First-principles data

D019 Ni3Sn | HSE12 | volume: 12.4 Å3/atom [observed: volume 12.89 Å³/atom (diffraction)]
Ba2CN2Br2 in C2/m | DFT-LDA (remark: doubtful) | reciprocal of the direction-averaged inverse hole effective mass: 2.052 m_0
Ca3SiO5 in P-43m | hybrid DFT (HSE06) | volume: 13.7 Å3/atom [observed: Ca3SiO5 (Cm): volume 13.36 Å³/atom (diffraction)]
ZrSe5 in Cmcm | SCAN+rVV10 | ΔHf: -0.78 eV atom⁻¹
ordered In0.5Al0.5N in Pmn2_1, -1.6% uniaxial strain along [010] | PET-MAD-S 1.6 (machine-learned potential) | volume: 12.6 Å3/atom
Hf2NbAg in P4/mmm | HISS (remark: doubtful: it relaxed to a cell whose proportions differ from the given one's by over 8%) | density of states N(E) averaged over approximately EF ± 0.2 eV: 0.586 states/eV per atom | Fermi-surface average of vF: 4.830 10⁵ m/s
NbMoAg2Al4 in P-4m2 | PET-OMat-S (machine-learned potential) (remark: without LO-TO splitting) | highest phonon wavenumber at q = 0 (without LO–TO splitting): 367 cm⁻¹
Cd4S2SeTe in R3m, +0.75% uniaxial strain along [1-100] | Stillinger-Weber (force field) (remark: without LO-TO splitting) | highest phonon wavenumber at q = 0 (without LO–TO splitting): 360 cm⁻¹